Computed values

DFT-PBEsol run on V₅Mo₄Rh in P4/mmm finished: enthalpy of formation = -0.2 eV per atom
DFT-PBEsol run on SrCa₂Al in P4/mmm, Sr_Ca⁰, 32-atom cell, chemical potentials of the pure elements finished: defect formation enthalpy ΔH_f = 0.1 eV
HSE12s run on ZrV₂Ga₄ in I4/mmm, (101) face, film 12.0 angstroms in thickness (remark: doubtful: it includes the strain energy of another functional's geometry) finished: surface energy σ = 1.6 J/m2
DFT-r2SCAN run on Mg₂FeGa₃ in P6₃/mmc (remark: doubtful) finished: enthalpy of formation = -0.1 eV per atom
r2SCAN+D3(BJ) run on InBr₃ in C2/m, two-dimensional (2D) nanosheet, thickness of 2 layers finished: cleavage energy = 0.2 J/m2
DFT-HSE06 run on Ge4SSe3 in Pc, Sb substituting for Se (site 2 of 3), 1 in 12 finished: calculated largest E_g near the Fermi energy = 0.973 eV, calculated HOMO-LUMO gap = 0.000 eV [expt.: GeS0.25Se0.75 (alloy, Pnma): band gap 1.27 eV (nanostructure, diffuse reflectance)]
DFT-HSE06 run on SrMnZrN₃, (110)-cut slab, film thickness ~9 Å, plane indexed on the ordered lattice, Ba replacing the outermost Sr atoms (remark: doubtful) finished: ionization potential (IP) = 2.9 eV
DFT-HSE06 run on Sc₃Pd₂Zn, (110)-cut slab, about 9 Å thick, with copper in place of the outermost palladium finished: DOS near E_F (about ±0.2 eV) = 0.646 states/eV per atom
PET-OMAD-S (machine-learned potential) run on Y4ZnGa3 in Imm2, (100) surface, 7.9 Å film finished: surface energy σ = 1.1 J/m2
SCAN+rVV10 run on YCuO3 in Pbcm, (010) surface, 6.1 Å film finished: calculated min. direct gap = 1.234 eV
DFT-r2SCAN run on HfTi₂Si₃ in C2 finished: polycrystalline transverse sound velocity = 3.926 km/s, Θ_D (elastic) = 519.3 K
vdW-DF-cx run on GeSiC in P3̄m1, Si_C⁰, periodic cell with 24 atoms finished: DOS near E_F (about ±0.4 eV) = 0.101 states/eV per atom
DFT-HSE06 run on ScZn2 in P63/mmc, (10-10) surface, 13.5 Å film finished: work function = 3.4 eV
PET-OMat-S (machine-learned potential) run on AgCu₂ in Fd3̄m, Ag_Cu⁰, copper-rich, 48 atoms/cell finished: defect formation enthalpy ΔH_f = 0.2 eV
DFT-r2SCAN run on SrAu₃Sn₂ in P1̄, V_Sn⁰ (8-fold site), periodic cell with 24 atoms finished: DOS near E_F (about ±0.4 eV) = 0.327 states/eV per atom
optB86b-vdW run on NaLi₂LaP₂ in P3̄m1 finished: calculated bandgap energy = 0.8 eV
DFT-HSE06 run on wurtzite MgTe, substitutional vanadium on the Mg site, 1/18 substitution finished: M_tot per cell = 3 μ_B, maximum local spin moment = 2.626 μ_B
r2SCAN+SOC run on ErIr2Si2 in I4/mmm (remark: doubtful) finished: DOS near E_F (about ±0.4 eV) = 0.653 states/eV per atom
DFT-PBEsol run on Ga₄Al₃As₇ in P1, Ge_Ga (site 2 of 2), 1/8 substitution (remark: doubtful) finished: substitution energy = 1.4 eV
DFT-HSE06 run on HfTi5Nb2N8 in I4/mmm finished: enthalpy of formation = -1.6 eV per atom
LAK run on NbMoCr₂N₂ in P4mm finished: DOS near E_F (about ±0.4 eV) = 0.407 states/eV per atom
DFT (LDA) run on LaGa₄Al in Cmcm (remark: doubtful: it includes the strain energy of another functional's geometry) finished: enthalpy of formation = -0.3 eV per atom
HISS run on MgScZr in P4/nmm finished: calculated bandgap energy = 0.0 eV
PBEsol+DMFT run on Fe₂Pt₅Pd₅ in C2/m finished: largest local d moment surviving at long times in the paramagnet = 2.958 μ_B, highest instantaneous on-site magnetic moment of the d electrons = 3.086 μ_B